DFT results

Compound  Symmetry  System  Theory  V/N [Å3/atom]  observed
Be2Ge2P3As  C2  -  PET-MAD-S 1.6 (machine-learned potential)  18.1  -
Zr2WTi2C5  R3m  R3m order with 25% unlike pairs  PBEsol  11.0  -
C6H2Br2N2O  P212121  at 2 GPa  r²SCAN+D3(BJ)  12.5  C6H2Br2N2O (P212121) at ambient pressure: volume 13.87 Å³/atom (200 K, diffraction)
ditantalum boride  I4/mcm  uniaxial strain ∥ [100]: +3%  PBEsol  13.6  unstrained Ta2B (I4/mcm): volume 13.56 Å³/atom (diffraction)
CuAu-ordered copper aluminium disulphide  -  -  WC  18.3  CuAlS2 (I-42d): volume 18.57 Å³/atom (diffraction)
CsGeF3  R3c  -  r2SCAN  21.5  -
PbGe3Te4  R3m  -  HSE06  30.4  -
InPd6Te (indium palladium telluride)  P4/mmm  -  PBEsol  15.9  -
C2H6Cl2STe  P21  -  r²SCAN+D3(BJ)  15.1  -
PtPd3P (platinum palladium phosphide)  C2/m  -  PBEsol  14.8  -
Hf-Nb-Co-Ru compound HfNb3Co8Ru4  Pm-3m  -  PBEsol  13.1  -
Cu2AlInO4  R-3m  -  HSE06  11.8  -
C10H12O8  P-1  at 4.5 GPa  HSE06+D3(BJ)  8.0  C10H12O8 (P-1) at ambient pressure: volume 9.75 Å³/atom (110 K, diffraction)
Sc5GeTe4  I4/m  -  PET-MAD-S 1.6 (machine-learned potential)  24.7  -
C16H22O8  P-1  -  MACE-MPA-0+D3(BJ) (machine-learned potential)  9.7  volume 9.77 Å³/atom (293 K, diffraction)
FeCoNi2B4  Pm  +3% uniaxial strain along [100]  r2SCAN  7.8  -
Mn-Co-Pt-Pd compound MnCo8Pt2Pd  Amm2  -  MACE-MPA-0 (machine-learned potential)  12.5  -
wurtzite mercury(II) selenide  P63mc  -  HSE03  29.8  HgSe (F-43m): volume 28.15 Å³/atom (diffraction)
Ti3Sb (titanium antimonide)  Pm-3n  -  PET-OMat-S (machine-learned potential)  17.7  volume 17.76 Å³/atom (diffraction)
W-Ni-Pt compound W2NiPt  I4/mmm  -  PBEsol  14.1  -
Hf2GaSi2 (hafnium gallium silicide)  Immm  -  PET-OMat-S (machine-learned potential)  17.2  -
SnBr2I2  C2/c  -  r²SCAN+D3(BJ)  41.4  -
ordered Hf0.5Ti0.5O2  Cmmm  -  HSE06  11.3  -
BaAu2P4  Fddd  at 6 GPa  PBEsol  20.0  BaAu2P4 (Fddd) at ambient pressure: volume 22.54 Å³/atom (293 K, diffraction)